Volume, by material and method

Zn3(PO4)2 (C2/c)
- calculated, HSE06: 14.25 Å³/atom
- calculated, PBE: 13.73 Å³/atom
- calculated, r2SCAN+rVV10: 11.64 Å³/atom
- calculated, MACE-MPA-0 (machine-learned potential): 13.81 Å³/atom
- calculated, PET-OMat-S (machine-learned potential): 13.73 Å³/atom
- lab: 12.80 Å³/atom (diffraction)

K7NbAs4 (Pmn21)
- calculated, r2SCAN+rVV10: 31.66 Å³/atom
- lab: 32.32 Å³/atom (diffraction)

C4H8ClF2NO2 (P21/c)
- calculated, r2SCAN+rVV10: 8.96 Å³/atom
- lab: 9.47 Å³/atom (223 K, diffraction)

B2 HfCo
- calculated, PBE0: 16.48 Å³/atom
- calculated, MS2: 15.53 Å³/atom
- calculated, LDA: 14.55 Å³/atom
- calculated, PBE: 15.8 Å³/atom
- calculated, PBEsol: 15.11 Å³/atom
- lab: 15.84 Å³/atom (diffraction)

Cs(HF)(H2PO4) (Pbca)
- calculated, r2SCAN: 13.81 Å³/atom
- lab: 13.78 Å³/atom (diffraction)

Bi7Ta3O18 (C2/m)
- calculated, r2SCAN: 14.59 Å³/atom
- lab: 14.47 Å³/atom (293 K, diffraction)

C6H2Cl2O4 (P21/c)
- calculated, rVV10: 12.1 Å³/atom
- calculated, r2SCAN+D4: 12.21 Å³/atom
- calculated, PBEsol+D3(BJ): 11.11 Å³/atom
- calculated, HSE06+D3(BJ): 12.54 Å³/atom
- calculated, r2SCAN+D3(BJ): 12.14 Å³/atom
- lab: 12.31 Å³/atom (100 K, diffraction)

HoVO4 (I41/amd)
- calculated, HSE06: 13.08 Å³/atom
- calculated, LDA: 12.57 Å³/atom
- calculated, PBE0: 13.07 Å³/atom
- calculated, r2SCAN: 13.09 Å³/atom
- calculated, PBE: 13.44 Å³/atom
- lab: 12.98 Å³/atom (diffraction)

CsVO(PO4) (P212121)
- calculated, r2SCAN+U: 17.36 Å³/atom
- lab: 17.18 Å³/atom (296 K, diffraction)

K3BS3 (P21/c)
- calculated, r2SCAN: 26.42 Å³/atom
- calculated, r2SCAN+rVV10: 25.28 Å³/atom
- calculated, HSE06: 27.49 Å³/atom
- lab: 25.76 Å³/atom (diffraction)

NdPt5 (P6/mmm)
- calculated, SevenNet-l3i5 (machine-learned potential): 18.87 Å³/atom
- calculated, PBEsol: 17.97 Å³/atom
- calculated, PET-OMat-S (machine-learned potential): 18.75 Å³/atom
- calculated, PBE: 18.76 Å³/atom
- calculated, r2SCAN: 18.41 Å³/atom
- lab: 18.12 Å³/atom (diffraction)

Rb2KVF6 (Fm-3m)
- calculated, PBE: 17.88 Å³/atom
- calculated, WC: 17.29 Å³/atom
- calculated, SevenNet-0 (machine-learned potential): 18.48 Å³/atom
- calculated, PBEsol: 17.3 Å³/atom
- calculated, LDA: 16.14 Å³/atom
- lab: 17.36 Å³/atom (diffraction)

Fe3S4 (Fd-3m)
- calculated, PBE: 15.16 Å³/atom
- lab: 17.20 Å³/atom (diffraction)

PrRh3B (Pm-3m)
- calculated, r2SCAN: 15.31 Å³/atom
- lab: 14.92 Å³/atom (diffraction)

Mn2ZnAs2 (P-3m1)
- calculated, PBEsol: 16.7 Å³/atom
- calculated, PBE: 18.1 Å³/atom
- calculated, LAK: 23.4 Å³/atom
- calculated, r2SCAN+D4: 19.48 Å³/atom
- calculated, HSE06: 20.4 Å³/atom
- lab: 19.13 Å³/atom (diffraction)

C2H6AlCl3Se (Pbcm)
- calculated, r2SCAN+rVV10: 15.21 Å³/atom
- lab: 15.76 Å³/atom (100 K, diffraction)